Simulation summary

## CuPtPS2 [Cmc2_1]
r²SCAN results
V/N: 16.6 Å³ per atom

## Ge3Sb2O9 [P63/m]
r²SCAN+rVV10 results
V/N: 14.7 Å³ per atom
expt.: volume 14.83 Å³/atom (diffraction)